First-principles data

| Formula | Space group | Case | experiment | Method | Remark | Result |
|---|---|---|---|---|---|---|
| intermetallic Ti₂Al₃ | I4/mmm | (100) surface, film thickness 8.3 Å | - | EAM (force field) | - | surface energy 1.24 J/m2 |
| ordered Cd₀.₄Hg₀.₆S₀.₄Te₀.₆ | R3m | (112̄0) surface, film thickness 6.6 Å | - | HISS | - | CBM depth below vacuum 3.93 eV |
| hafnium tantalum tin selenide (HfTa₂SnSe₈) | P2/m | atomically thin sheet, N = 2 layers | - | r2SCAN+D3(BJ) | - | DOS within ~0.2 eV of EF 0.212 states/eV per atom |
| AlB₂P₃ | Pmm2 | Ga substitutional on Al (GaAl), substitution level 1/8 | - | r²SCAN | - | theoretical largest eigenvalue gap in the neighborhood of the Fermi level 0.687 eV; theoretical highest occupied to lowest unoccupied eigenvalue gap 0.687 eV |
| intermetallic HfRh₂Ga | P4/mmm | neutral N interstitial defect (Nᵢ), vs. pure elements, 32 atoms/cell | - | PET-OMat-S (machine-learned potential) | - | formation energy 0.47 eV |
| intermetallic MnFeAl₂ | - | (110)-cut slab, about 8 Å thick, with vanadium in place of the outermost aluminum | - | GGA-PBEsol | doubtful | nearest-neighbor distance averaged over all atoms 2.389 Å; vertical height h between the lowest and highest atoms 6.226 Å; distance from a substituted site to the nearest host atom in the film 2.281 Å |
| intermetallic TiCu₃Ag₅ | Imm2 | - | - | HSE | - | DOS within ~0.4 eV of EF 0.369 states/eV per atom; near-EF spin polarization 21.90 %; maximum spin magnetic moment on a single atom 1.305 μ_B |
| Zr8IrPt15Ag8 | I-4m2 | - | - | HSE | - | DOS within ~0.4 eV of EF 0.309 states/eV per atom |
| La₂O₃ (lanthanum oxide) | R3̄c | - | La2O3 (Ia-3): volume = 18.62 Å³/atom (diffraction) | GGA-PBEsol | - | cell volume per atom 17.2 Å³/atom |
| intermetallic TiV₂Ru | F4̄3m | neutral vanadium-on-Ru antisite defect, vs. pure elements, 32 atoms/cell | - | r²SCAN | - | formation energy 1.25 eV |
| scandium zirconium cobalt silicide (ScZrCoSi₂) | C2/m | - | - | GGA-PBEsol | - | cell volume per atom 15.5 Å³/atom |
| ZrTaIr2 | P4/mmm | (110) surface, 10.5 Å film | - | r2SCAN+SOC | - | work function 4.17 eV |